Calculated properties

Calculations on Rh3GaO6 [R3] with r2SCAN yield an atomic volume of 10.4 A^3/atom. Calculations on Re3NaO9 [P-3m1] with r2SCAN yield an atomic volume of 12.4 A^3/atom. Calculations on Sn3PbTe4 [Pm-3m] with r2SCAN yield an atomic volume of 33.0 A^3/atom. With r2SCAN, we obtain for CuC4N3 [Cc] an atomic volume of 20.7 A^3/atom. With r2SCAN, we obtain for Os7Mn2C [P-6m2] an atomic volume of 12.8 A^3/atom. With r2SCAN, we obtain for LiMgIrSn [F-43m] an atomic volume of 16.2 A^3/atom. With r2SCAN, we obtain for Pb7Ca2F18 [P4_2/mnm] an atomic volume of 16.4 A^3/atom. Calculations on GaPtPd4As [P4/mmm] with r2SCAN yield an atomic volume of 15.5 A^3/atom. With r2SCAN, we obtain for SbI3 [C2/m] an atomic volume of 44.8 A^3/atom. In the lab, SbI3 (R-3) shows a volume of 42.20 Å³/atom (diffraction). Calculations on Mg2IrH2 [Cmcm] with PBEsol yield an atomic volume of 13.0 A^3/atom. Calculations on Cs2O [Fm-3m] with r2SCAN yield an atomic volume of 30.9 A^3/atom. Experiment gives Cs2O (R-3m) a volume of 33.10 Å³/atom (diffraction). With LDA, we obtain for zinc-blende silver iodide an atomic volume of 32.0 A^3/atom. In experiments on it, the volume is 34.31 Å³/atom (diffraction).